First-principles data

Compound & Symmetry & Case & Method & Remark & Result & expt. \\
\hline
WCa3O6 & P2_1/c, no. 14 & biaxial ε_∥ = +2.4%, (100) plane & r2SCAN+D3(BJ)-ATM & - & E_strained − E_unstrained 11.12 meV atom⁻¹; average in-plane normal stress (+ tensile, − compressive) 5.689 GPa & - \\
MoV2O8 & Cm, no. 8 & - & MACE-MPA-0 (machine-learned potential) & - & volume 14.3 Å^3/atom & MoV2O8 (Cmm2): volume = 13.18 Å³/atom (diffraction) \\
AlB3As4 & Cm, no. 8 & - & AFQMC & - & crystal binding energy relative to isolated atoms 4.281 eV per atom & - \\
HfTe2 & P6_3mc, no. 186 & at 4.5 gigapascals & r2SCAN+D3(BJ) & without LO-TO splitting & highest-frequency Γ mode without LO–TO splitting 203 cm⁻¹ & - \\